According to HSE06, the (001) facet of strontium tungsten oxide (SrW2O6) (No. 12) (outermost layer a half-occupied layer of Sr, subsurface 3 O, from the bulk band edges) has an IP of 2.70 eV.
At the HSE06 level, orthorhombic HfCaO3(001) (No. 62) (outermost layer 2 O, subsurface O, from the bulk band edges) shows an IP of 7.07 eV.
At the r2SCAN level, alpha-LaSc3B4O12(001) (outermost layer 2 O, subsurface Sc, from the bulk band edges) shows an IP of 7.10 eV.
At the HSE06 level, the (010) facet of copper indium sulfide (CuInS2) (No. 33) (outermost layer S, subsurface CuIn, from the bulk band edges) shows an IP of 5.84 eV. Experimentally, CuInS2 (I-42d) has an ionisation energy of 5.05 eV.
At the HSE06 level, the (100) surface of SrGa2O4 (Ama2) (ending in SrO over GaO, from the bulk band edges) shows an IP of 7.05 eV.
According to HSE06, the (010) surface of NH4Sn(SO4)F (P21/c) (ending in SnO over SO, from the bulk band edges) has an IP of 7.03 eV.
At the r2SCAN level, the (100) facet of platinum gold fluoride (PtAuF6) (No. 2) (outermost layer a half-occupied layer of AuF2, subsurface F, from the bulk band edges) shows an IP of 8.27 eV.
According to r2SCAN, the (100) facet of aluminum vanadium oxide (AlVO4) (No. 12) (outermost layer O, subsurface V, from the bulk band edges) has an IP of 9.69 eV.
At the r2SCAN level, the (010) facet of gallium aluminum nitride (GaAl3N4) (No. 6) (outermost layer Al2N2, subsurface GaAlN2, from the bulk band edges) shows an IP of 6.12 eV.
According to r2SCAN+rVV10, the (101) facet of indium gallium arsenide (InGa2As3) (No. 9) (outermost layer As, subsurface InGa2As, from the bulk band edges) has an IP of 5.10 eV.
At the HSE06 level, the (001) surface of CsCrP2O7 (P21/c) (ending in O over O and Cs, from the bulk band edges) shows an IP of 7.85 eV.
At the r2SCAN+U level, the (210) surface of CoSb2O4 (P42/m) (ending in 2 O (out of SbO2) over Sb (out of SbO2), Sb (out of SbO2), O, O (out of SbO2) and 2 Co, from the bulk band edges) shows an IP of 6.33 eV.
According to r2SCAN+rVV10, the (33-1) facet of magnesium mercury selenide (Mg2HgSe3) (No. 9) (outermost layer Mg2HgSe3, subsurface Mg2HgSe3, from the bulk band edges) has an IP of 6.20 eV.
According to HSE06, the (11-1) surface of Cd2Zn2TeSe3 (C2) (ending in ZnSe over CdSe, from the bulk band edges) has an IP of 6.02 eV.
According to r2SCAN, the (110) facet of zinc manganese selenide (Zn3MnSe4) (No. 121) (outermost layer ZnMnSe2, subsurface Zn2Se2, from the bulk band edges) has an IP of 5.72 eV.
At the HSE06 level, the (100) facet of barium bismuth indium selenide (Ba2BiInSe5) (No. 36) (outermost layer Ba2BiInSe5, subsurface Ba2BiInSe5, from the bulk band edges) shows an IP of 5.13 eV.
According to HSE06, the (001) surface of BaAu2Se2 (I41/amd) (ending in Se over half a plane of Ba and 2 Au, from the bulk band edges) has an IP of 5.16 eV.
At the HSE06 level, the (100) surface of La4N2Se3 (C2/c) (ending in half a plane of Se over Se and La, from the bulk band edges) shows an IP of 6.03 eV.
At the r2SCAN level, CdMgGe2P4(110) (No. 82) (outermost layer P, subsurface CdGe, from the bulk band edges) shows an IP of 5.60 eV.
According to HSE06, ZnCu2SiSe3S(110) (No. 8) (outermost layer a half-occupied layer of Se, subsurface Zn, from the bulk band edges) has an IP of 5.67 eV.
At the HSE06 level, the (110) facet of yttrium aluminum oxide (YAlO3) (No. 63) (outermost layer AlO, subsurface Y2AlO3, from the bulk band edges) shows an IP of 6.59 eV.
According to HSE06, Zn2K2Si8O19(001) (No. 5) (outermost layer a half-occupied layer of O, subsurface O and SiO, from the bulk band edges) has an IP of 8.39 eV.
According to r2SCAN+rVV10, the (112) surface of Cs4TlSbCl12 (I41/amd) (ending in Cs2Cl6 over TlSb, from the bulk band edges) has an IP of 6.54 eV.
At the HSE06 level, rutile SnO2(101) (No. 136) (outermost layer O, subsurface Sn, from the bulk band edges) shows an IP of 8.63 eV. Experiment gives SnO2 (rutile, P42/mnm) an ionisation energy of 8.5 eV.